Simulation summary

With GGA-PBE, we obtain for TiFe3O6 (space group R3) a ρ_calc of 4.975 g/cc, an avg. NN distance rNN of 1.919 Å, a unit cell dimension a of 5.078 Å, a unit-cell parameter c of 13.96 Å and a mean distance d_avg of the 6 nearest atoms from the Fe site of 2.069 Å.

Calculations on orthorhombic Pd2Ag3Cu2Ga (space group Pmmm, no. 47) with TPSS yield a theoretical E_gap of 0.00 eV.

Calculations on SnSb2Te4 (space group R-3m) with vdW-DF2 yield a theoretical direct gap Eg,dir of 0.193 eV.

With GGA-PBEsol, we obtain for monoclinic In2GaAlN4 (space group Pc, no. 7) (+1.6% (001) biaxial strain) a distance from nitrogen to the furthest atom in its first coordination sphere of 2.180 Å and a strain perpendicular to the (001) plane of -0.849 %.

Calculations on hexagonal Ca2Ag2CTe (space group P-6m2, no. 187) with GGA-PBEsol yield a mean atomic volume of 21.6 Å^3/atom.

Calculations on cubic indium digermanate (In2Ge2O7) (space group Fd-3m, no. 227) (pressure: 2 GPa) with r2SCAN+D3(BJ) yield an effective mass of electrons of 0.23 mₑ.

With MACE-MPA-0 (machine-learned potential), we obtain for hexagonal Nb5MoN6 (space group P-6m2, no. 187) (-0.8% (0001) biaxial strain) a strain energy per atom of 3.379 meV per atom and a mean in-plane stress σ∥ (positive = tensile) of -6.373 GPa.

Calculations on HfZrSe4 (space group P-3m1) with PBE+D3(BJ) yield a softest optical mode frequency at q = 0 (negative if unstable) of 26.67 cm⁻¹.

With SevenNet-l3i5 (machine-learned potential), we obtain for orthorhombic yttrium orthoniobate (YNbO4) (space group Imm2, no. 44) a K0 of 95 GPa.

With rigid-ion Morse (force field), we obtain for monoclinic SnGeSi2O8 (space group P2/m, no. 10) a mean atomic volume of 9.4 Å^3/atom.

With GGA-PBE, we obtain for monoclinic Fe7Ni (space group C2/m, no. 12) (+1% (001) biaxial strain) a magnetic moment per atom of 2.09 Bohr magnetons per atom.

Calculations on trigonal MoVS4 (space group P-3m1, no. 164) with LAK yield a magnetic moment per atom of 0.16 Bohr magnetons per atom.

In experiments on CoFe (Pm-3m), the volume is 11.66 Å³/atom (diffraction). Calculations on CsCl-type CoFe with GGA-PBEsol yield a mean atomic volume of 11.0 Å^3/atom.

Calculations on InAlPAs (space group R3m) (-2% biaxial strain in the (10-10) plane) with GGA-PBEsol yield a theoretical direct gap Eg,dir of 0.787 eV.

With PET-MAD-S 1.6 (machine-learned potential), we obtain for rhombohedral MgTl2As2 (space group R-3m, no. 166) an E_form of -0.16 eV per atom.

With DFT-LDA, we obtain for orthorhombic MnFePtPd (space group Pmmm, no. 47) (remark: not the ground state) a theoretical E_gap of 0.00 eV.